Crystal; Symmetry; Case; Method; Remark; Result; experimental value
AlGa3Mn4; #47; fixed Ti4Ga3Al cell; PBEsol; -; "density of states within about 0.2 eV of the Fermi level 0.598 states/eV per atom; spin polarisation near the Fermi level -35.77 %; largest spin moment on one atom 2.879 μB"; -
GeCSe4; #9; -; PBE; -; mean electron effective mass 1.28 m_e; -
Ga2YLuO6; #44; fixed LuYAl2O6 cell; PBEsol; -; "lowest optical phonon at the zone centre (negative if imaginary) -72.98 cm⁻¹; mean electronic relative permittivity 4.550; long-wavelength refractive index (mean over directions) 2.133"; -
MgZnO2; Pmn21; -3% uniaxial strain along [010]; rigid-ion Morse (force field); -; lowest optical phonon at the zone centre (negative if imaginary) 115.9 cm⁻¹; -
Ni5CoO6; #164; -; SCAN; -; largest spin moment on one atom 2.578 μB; -
GaInCdS4; #16; -; r2SCAN; -; "density 4.138 g/cm³; mean distance to the nearest neighbour 2.356 Å; lattice constant a 5.192 Å; lattice constant b 5.607 Å; lattice constant c 5.861 Å; mean distance from the S site to its 3 nearest neighbours 2.439 Å"; GaInCdS4 (hexagonal): density 4.19 g/cm³ (X-ray density)
Al4PSb2As; Pmm2; -; B3LYP; -; calculated band gap 1.9 eV; -
rock-salt GeS; -; pressure: 15 GPa; PBEsol; "doubtful; without LO-TO splitting"; highest zone-center phonon frequency 123 cm-1; -
α-Ta; -; -; LAK; -; "density of states within about 0.2 eV of the Fermi level 1.248 states/eV per atom; mean Fermi velocity 5.841 10⁵ m/s"; -
Al2Ru; #139; -; PBE; -; lowest optical phonon at the zone centre (negative if imaginary) 246.7 cm⁻¹; -
AlYIn2N4; #1; -; r2SCAN; -; formation energy -0.9 eV/atom; -
α-Sr3P2O8; R-3m; +1.6% biaxial strain in the (0001) plane; LDA; -; volume 12 Å³/atom; unstrained Sr3P2O8 (R-3m): volume 12.69 Å³/atom (diffraction)
TaHf; #65; applied [001]–[010] shear of +3%; PBEsol; -; "density of states within about 0.2 eV of the Fermi level 1.696 states/eV per atom; mean Fermi velocity 4.016 10⁵ m/s"; -
GeSi2N4; #9; +1% biaxial strain in (010), no Poisson relaxation; PBE; -; "energy relative to the unstrained cell 3.127 meV/atom; mean in-plane stress, positive in tension 5.413 GPa"; -
GaInAs2; #39; -; mBJ; -; calculated band gap 0.9 eV; Ga0.5In0.5As (alloy, F-43m): band gap 0.72 eV (polycrystal, 300 K, direct, n = 5e16 to 2.5e18 cm-3, photoconductivity)
Mo3WSeTe7; -; freestanding sheet; rev-vdW-DF2; doubtful; work function 4.5 eV; -
W2Ta; #69; +2.4% biaxial strain parallel to (001); PBE; -; calculated band gap 0.0 eV; -
AlZrHfN3; #156; -; PBEsol; -; volume 11 Å³/atom; -
Fe4SeTe3; #99; -; LAK; doubtful: it includes the strain energy of another functional's geometry; formation energy 0.1 eV/atom; -
Zr3Hf2C5; #166; -; PBEsol; -; density of states within about 0.2 eV of the Fermi level 0.150 states/eV per atom; -
CuNi3Co4; #47; under uniaxial strain of +1.5% in the [010] direction; EAM (force field); -; volume 11 Å³/atom; -
NiLa2SiO6; #123; -; r2SCAN; "not the ground state; doubtful"; volume 11 Å³/atom; -
B1 InN; -; -; LDA; -; bulk modulus 190 GPa; bulk modulus 170 GPa
Ga2InN3; #156; +2.4% strain along [1-100], no Poisson relaxation; HSE06@PBE; -; calculated smallest direct gap 1.388 eV; -
Cu2Ir; #139; -; CHGNet 0.3.0 (machine-learned potential); -; volume 13 Å³/atom; -
Ga2AsI; P3m1; -; PET-MAD-S 1.6 (machine-learned potential); doubtful: it includes the strain energy of another functional's geometry; formation energy -0.2 eV/atom; -
SnCsClIBr; #123; +2.4% strain along [100], no Poisson relaxation; r2SCAN; -; "mean distance to the nearest neighbour 3.141 Å; shortest distance from Sn to its first shell of neighbours 2.719 Å; longest distance from Sn to its first shell of neighbours 3.121 Å"; -
Bi3InTe3; #160; +3% biaxial strain in (0001), no Poisson relaxation; PBE+D3(BJ); -; "energy relative to the unstrained cell 11.08 meV/atom; mean in-plane stress, positive in tension 1.596 GPa"; -
Pd4SiGe; #187; -; rVV10; -; density of states within about 0.2 eV of the Fermi level 0.486 states/eV per atom; -
C14 HfFe2; P63/mmc; at 15 GPa; PBE; -; change in volume -7.699 %; -
CuMgO2; #187; -; LDA; doubtful; net magnetic moment 0.1 μB/atom; -
Ge4SSe3; #6; under uniaxial strain of +1% in the [100] direction; PBEsol0; -; calculated smallest direct gap 2.219 eV; -